DFT results

Compound	Symmetry	Case	Method	Remark	Result	expt.
tetragonal K$_2$Mg$_2$Se$_2$S	I$\bar{4}$m2	-	HSE06 hybrid DFT	-	theoretical minimum direct band gap 2.83 eV; ρ 2.79 g/cc	-
triclinic Rb$_{13}$K$_4$CuC$_{18}$O$_{18}$N$_{18}$	P1	-	derived from HSE06, and from the study of self-trapping (r²SCAN, with the carrier's self-interaction removed), with any spin-orbit correction	-	theoretical separation of the self-trapped hole level from the CBM (any SOC correction included in the gap) 1.94 eV	-
monoclinic Cr$_4$Nb$_9$S$_{16}$	C2	-	r2SCAN meta-GGA	the magnetic order is undecided	largest local moment 3.45 μB; saturation magnetization 0.00 T; lowest energy among non-FM spin configurations, referenced to FM -194 meV per magnetic atom	-
Ta2Si2C5	P-3m1	-	r2SCAN meta-GGA	-	bulk modulus B$_0$ 258 GPa	-
monoclinic TlBi$_7$V$_8$O$_{32}$	P2	-	HSE06 hybrid DFT	-	theoretical SOC-corrected band gap 2.37 eV	-
orthorhombic HfBi$_2$	Pnnm	-	r²SCAN+rVV10	-	cell volume per atom 26.4 Å^3/atom	-
HfNi6Pd4ZnAl8	I-4	-	r2SCAN meta-GGA	-	ΔH$_f$ -0.66 eV per atom	-
orthorhombic RbV$_4$O$_{10}$	Cmcm	-	r2SCAN meta-GGA	-	ΔH$_f$ -2.55 eV per atom	-
monoclinic Sr$_2$PaN$_3$	C2/m	-	r2SCAN meta-GGA	-	cell volume per atom 17.4 Å^3/atom	-
monoclinic RbKCuVTe$_4$	P2/c	(010) face	r²SCAN+rVV10	-	specific surface energy 0.17 J/m^2	-
monoclinic RuTaO$_5$	P2/m	-	r2SCAN meta-GGA	-	ρ 7.30 g/cc; formation energy with respect to competing phases 56 meV per atom; cohesive energy per atom 6.07 eV per atom	-
cubic rubidium fluoride	Pm$\bar{3}$m	-	r2SCAN meta-GGA	-	cell volume per atom 19.2 Å^3/atom	RbF (Fm-3m): volume 22.43 Å³/atom (diffraction)